{"compound": "ZrO2", "space_group": "Pca21", "measured": "ZrO2 (monoclinic, P21/c): smallest direct gap = 5.3 eV (electron energy loss spectroscopy)", "method": "r2SCANh", "calculated minimum vertical band gap [eV]": 5.377}
{"compound": "Al₂GaScN₄", "space_group": "P-42m, no. 111", "method": "PBEsol0", "calculated minimum vertical band gap [eV]": 5.429}
{"compound": "HfPbSr₂O₆", "space_group": "P4/mmm, no. 123", "system": "8 GPa", "method": "HSE06@PBE", "calculated minimum vertical band gap [eV]": 3.260}
{"compound": "B1 LiCl", "system": "4.5 GPa", "measured": "LiCl (Fm-3m) at ambient pressure: band gap = 9.33 eV", "method": "GW (G₀W₀@PBE)", "calculated minimum vertical band gap [eV]": 9.742}
{"compound": "columbite-type Nb₂CaO₆", "system": "+1.5% isotropic strain within the (001) plane", "method": "GGA-PBE", "calculated minimum vertical band gap [eV]": 3.912}
{"compound": "Al₂YLaO₆", "space_group": "I-42m, no. 121", "method": "SCAN", "calculated minimum vertical band gap [eV]": 4.217}
{"compound": "Na6AsBi", "space_group": "P-6m2", "method": "HSEsol", "calculated minimum vertical band gap [eV]": 0.266}
{"compound": "La₂Cl₃Br₃", "space_group": "Pm, no. 6", "system": "+5.4% shear deformation between [010] and [001]", "method": "GW (G₀W₀@PBE)", "remark": "doubtful", "calculated minimum vertical band gap [eV]": 7.637}
{"compound": "zinc-blende ZnS", "space_group": "F-43m", "system": "+1.5% uniaxial strain along [111]", "measured": "unstrained ZnS (sphalerite, F-43m): band gap = 3.6 eV (at Γ)", "method": "HSE06@PBE", "calculated minimum vertical band gap [eV]": 3.314}
{"compound": "Zn₃HgSe₄", "space_group": "Cm, no. 8", "system": "at the lattice parameters of HgZn₃S₄", "method": "HSE06@PBE", "remark": "doubtful: the cells may differ in a second way, such as a distortion that only some of them made, so their differences needn't come from the stated change", "calculated minimum vertical band gap [eV]": 2.021}
{"compound": "LaH2F", "space_group": "P6/mmm", "system": "+0.8% uniaxial strain along [11-20]", "method": "WC", "calculated minimum vertical band gap [eV]": 2.383}
{"compound": "Rb₄PCl", "space_group": "P-6m2, no. 187", "system": "1 GPa", "method": "GGA-PBEsol", "calculated minimum vertical band gap [eV]": 0.486}
{"compound": "zinc-blende GaP", "measured": "smallest direct gap = 2.78 eV (298 K, at zone centre)", "method": "HSE06+D3(BJ)", "calculated minimum vertical band gap [eV]": 2.884}
{"compound": "GaInN₂", "space_group": "Cm, no. 8", "system": "+1.6% uniaxial strain parallel to [100]", "measured": "In0.5Ga0.5N (alloy, wurtzite, P63mc): band gap = 1.75 eV (film, 295 K, optical absorption)", "method": "GGA-PBE", "calculated minimum vertical band gap [eV]": 0.274}
{"compound": "TiZrBa₂O₆", "space_group": "P4/mmm, no. 123", "method": "LDA+U", "calculated minimum vertical band gap [eV]": 2.545}
{"compound": "Sn₂GeSiO₈", "space_group": "P2/m, no. 10", "system": "(001) biaxial strain, ε_∥ = -3%, ε_⊥ = 0", "method": "HSE06", "calculated minimum vertical band gap [eV]": 4.255}